- ordered MoS0.25Se1.75 in P3m1, trigonal, -0.5% biaxial strain parallel to (0001): PBE+D3(BJ) a 3.245 Å, c 25.34 Å, volumetric mass density 6.962 g cm⁻³, avg. NN distance rNN 2.504 Å, shortest Mo–neighbor distance in the first coordination shell 2.412 Å, largest Mo–ligand distance in the first coordination shell 2.530 Å
- Bi1 Br1 Hg2 in R-3m, rhombohedral, at p = 4 GPa: DFT-PBEsol mean density of states in a window of roughly ±0.2 eV centred on EF 0.454 states/eV per atom, average Fermi velocity 6.499 10⁵ m/s
- MnP-type chromium phosphide: DFT-PBEsol largest P–ligand distance in the first coordination shell 2.553 Å
- C4 Nb1 Ta2 Ti1 in R3m, rhombohedral: DFT-r2SCAN (remark: doubtful: it includes the strain energy of another functional's geometry) formation enthalpy -0.82 eV atom⁻¹
- Ruddlesden-Popper dicalcium manganate in I41/acd, tetragonal: PBE+U volume per atom 11.9 Å³ per atom
- arsenic(III) sulfide in C2/m, monoclinic: revPBE+D3(BJ) frequency of the lowest Γ-point optical mode (negative values denote imaginary frequencies) 73.38 cm⁻¹
- spinel zirconium(IV) nitride: MACE-MPA-0 (machine-learned potential) volume per atom 13.8 Å³ per atom [expt.: Zr3N4 (I-43d): volume 10.94 Å³/atom (diffraction)]
- ordered Cd0.25Zn0.75S0.625Se0.375 in P3m1, trigonal: PET-OMat-S (machine-learned potential) formation enthalpy -0.71 eV atom⁻¹
- Hf1 Si4 W1 in Amm2, orthorhombic: PET-OMat-S (machine-learned potential) bulk elastic modulus 151 GPa
- Mo5 Ti1 in P4/mmm, tetragonal, uniaxially strained by -1% along [100]: DFT-PBE (remark: doubtful: the k-mesh, or the interpolation on it, may be too coarse) mean density of states in a window of roughly ±0.2 eV centred on EF 0.550 states/eV per atom
- Co5 Ru1 Ta1 Ti1 in Pmm2, orthorhombic: MACE-MPA-0 (machine-learned potential) bulk elastic modulus 213 GPa
- Ca3PCl3 perovskite: GW (G0W0@PBE) theoretical energy band gap 3.45 eV